Computed values

| crystal | symmetry | system | theory | remark | result | measured |
|---|---|---|---|---|---|---|
| TiAl (titanium monoaluminide) | P3m1, trigonal | - | r2SCAN+SOC | - | density of states N(E) averaged over approximately E<sub>F</sub> ± 0.4 eV 0.817 states/eV per atom | - |
| Pt4SeS3 | Pm-3m | - | r²SCAN | - | density of states N(E) averaged over approximately E<sub>F</sub> ± 0.4 eV 0.457 states/eV per atom; Hill shear modulus 39.91 GPa; VRH-averaged elastic modulus E 110.6 GPa; Hill-averaged Poisson ratio 0.385; isotropic aggregate V<sub>P</sub> 4.206 km s⁻¹; transverse elastic wave velocity in the polycrystal 1.817 km s⁻¹ | - |
| Heusler NbCo<sub>2</sub>Al | Fm-3m, cubic | - | r2SCAN+rVV10 | - | density of states N(E) averaged over approximately E<sub>F</sub> ± 0.4 eV 0.244 states/eV per atom; degree of spin polarisation around E<sub>F</sub> 91.24 %; maximum atom-resolved spin moment 1.180 μ_B | ordered moment 0.67 μB (for Co) |
| V2MoSi | P42/mmc | Hf substituting for V, 1 in 16 | HSE12s | doubtful: the average over energy may be far from the value at the Fermi level itself, and can even change the other way | density of states N(E) averaged over approximately E<sub>F</sub> ± 0.4 eV 0.570 states/eV per atom | - |